Simulation summary

HSE run on hexagonal NiO (P63/mmc) finished: calculated direct gap E_g^dir = 4.58 eV, theoretical density = 6.79 g/cm^3, energy relative to competing phases = 28 meV atom⁻¹ [experiment: NiO (R-3m): band gap = 4.0 eV (powder, O K-edge x-ray emission and absorption); NiO (bunsenite, Fm-3m): density = 6.809 g/cm³ (X-ray density)]
r²SCAN run on WC-type MoN, (0001) face finished: work function φ = 5.80 eV [experiment: MoN (phase not stated): work function = 5.33 eV (capacitor top electrode material)]
r²SCAN run on cubic SnIrMnU (F-43m), no spin finished: theoretical density = 14.21 g/cm^3, E_coh per atom = 4.70 eV atom⁻¹, total DOS at the Fermi energy = 1.343 per eV per atom
r²SCAN run on monoclinic B4C (Cm), (31-1) face (remark: may be polar) finished: specific surface energy = 3.23 J m-2
PBEsol+DMFT at 600 K with J = 0.32 eV and a fixed double counting run on cubic V4BS8 (F-43m), j: 0.32, double counting: fixed, bands: pbesol, kelvin: 600 finished: DMFT magnetic-ion character of the band-edge states (lesser of the two edge values, 0 if there is no gap or a broad band defines it) = 0.00 %
HSE run on triclinic NO2 (P-1) finished: calculated direct gap E_g^dir = 3.53 eV
r²SCAN run on hexagonal In2ScN3 (P63mc) finished: theoretical density = 5.78 g/cm^3, energy relative to competing phases = 102 meV atom⁻¹, E_coh per atom = 4.56 eV atom⁻¹
r²SCAN run on orthorhombic Nb2ScN3 (Fddd), no spin finished: E_form = -1.55 eV atom⁻¹
HSE run on NaFeO3 (Cmcm) finished: calculated energy band gap = 0.47 eV
r2SCAN+rVV10 run on hexagonal CoMn3Sb5 (P63/mmc) finished: theoretical density = 7.22 g/cm^3, energy relative to competing phases = 66 meV atom⁻¹, E_coh per atom = 3.41 eV atom⁻¹, total DOS at the Fermi energy = 0.36 per eV per atom
r²SCAN run on tetragonal Cr4BaO6 (P4/mmm) finished: magnetic moment = 0.00 μ_B/atom
r2SCAN+U, by a search for non-collinear orders run on monoclinic ReW2CrSrNa3O12 (P2/c) finished: net magnetisation with non-collinear spins allowed = 1.43 μB per formula unit
r2SCAN+rVV10 run on rhombohedral TiY4Sb5 (R-3m) finished: atomic volume = 28.0 Å³/atom
r²SCAN run on orthorhombic AlCo4La (Cmmm), (201) face finished: specific surface energy = 1.63 J m-2
derived from diffusion Monte Carlo on cohesion (with LDA's fixed nodes) and from the RPA on formation and cohesion (on r2SCAN's orbitals) run on hexagonal LiI (P63/mmc) finished: RPA underbinding in the cohesive energy = 0.18 eV atom⁻¹
r²SCAN run on monoclinic ZrCu3O5 (P21) finished: atomic volume = 10.8 Å³/atom
r²SCAN run on triclinic CaC2As2 (P-1) finished: atomic volume = 17.9 Å³/atom
HSE run on pyrochlore Tc2Bi2O7 finished: calculated direct gap E_g^dir = 2.27 eV
r2SCAN+rVV10 run on GeV3OS4 (P-1) finished: magnetic moment = 0.17 μ_B/atom
r2SCAN+rVV10 run on rhombohedral ZrO7N2 (R-3) finished: theoretical density = 2.72 g/cm^3, energy relative to competing phases = 56 meV atom⁻¹, E_coh per atom = 4.81 eV atom⁻¹
r2SCAN+U run on rhombohedral FeSiP3O11 (R-3c), (11-20) face finished: work function φ = 8.03 eV
r²SCAN run on BaFe2GeSe6 (P1) finished: theoretical density = 4.98 g/cm^3, energy relative to competing phases = 37 meV atom⁻¹, E_coh per atom = 3.82 eV atom⁻¹
HSE run on monoclinic FeCoNa2O6 (C2/m) finished: calculated energy band gap = 0.00 eV
r²SCAN run on Ga5RuO4 (P2/m) finished: atomic volume = 13.3 Å³/atom